## CoSi2, thin film exposing the (111) face, approximately 12 Å thick, with Cu on the outermost Si sites
DFT-PBE results
mean distance to the nearest neighbour: 2.297 Å
height between the outermost atoms: 10.88 Å
distance from a replaced site to the nearest atom of the rest of the film: 2.366 Å

## SnSb2Te4 [R-3m], sheet, 2 layers
rev-vdW-DF2 results
mean distance to the nearest neighbour: 3.078 Å
height between the outermost atoms: 25.01 Å
mean spacing of the layers: 13.88 Å

## Zr6CuBi2 [P-62m], Hf_Zr center (11-fold site), with 8.33% hafnium
PW91 results
density of states within about 0.4 eV of the Fermi level: 0.816 states/eV per atom

## WVS2Te2 [P-6m2], In_V center, substitution level 1/4
PBE+D3(BJ) results
lattice constant a: 3.267 Å
lattice constant c: 13.54 Å
mean distance from the doped site to its 6 nearest neighbours: 2.867 Å
change in volume per atom: 3.834 %

## Hg3MgS3Se [Pm]
DFT (LDA) results
remark: doubtful: the gap is so narrow that the bands may be crossed or inverted
calculated band gap: 0.07 eV

## B82-Zr2Al, (11-20) face, 4.9 Å slab
DFT-PBEsol results
density of states within about 0.2 eV of the Fermi level: 1.614 states/eV per atom

## Co3S4 [Fd-3m]
DFT-PBEsol results
volume: 13.7 Å³/atom
measured: volume 14.91 Å³/atom (diffraction)

## AgCl [P6_3mc], (10-10) face, 7.3 Å slab
HSE06@PBE results
calculated smallest direct gap: 2.820 eV
measured: bulk AgCl (Fm-3m): smallest direct gap 5.15 eV (single crystal, direct transition at zone centre)

## ScInO3 [R32]
DFT (LDA) results
mean electron mass: 0.34 m_e

## InGaAl2Sb4 [P222], Cd_Al center (6-fold site), substitution level 1/8
DFT-r2SCAN results
density of states within about 0.4 eV of the Fermi level: 0.342 states/eV per atom

## In5NP2As2 [Cm], In_As[0] center (site 2 of 2), vs. pure elements, 30 atoms/cell
DFT-PBEsol results
defect formation energy: 1.81 eV

## Si3GeS4Se4 [P1]
DFT (LDA) results
volume: 22.9 Å³/atom

## zinc-blende InSb [F-43m], (110) surface, 6.9 Å film
DFT-HSE06 results
electron affinity: 4.30 eV
measured: electron affinity 4.59 eV (single crystal, (110) face, photoelectric threshold minus gap)

## ReRu3 [P63/mmc], (0001) surface, 4.3 Å film
DFT-PBEsol results
mean distance to the nearest neighbour: 2.498 Å
distance between the film's outermost nuclei: 1.990 Å
shortest distance between two atoms: 2.498 Å

## MoAlB MAB phase, (001) face, 6.2 Å slab
DFT (LDA) results
density of states within about 0.2 eV of the Fermi level: 0.688 states/eV per atom

## Si3GeSn2 [P3m1], Ge_i[0] center, vs. pure elements, 24 atoms/cell
MACE-MPA-0 (machine-learned potential) results
defect formation energy: 2.28 eV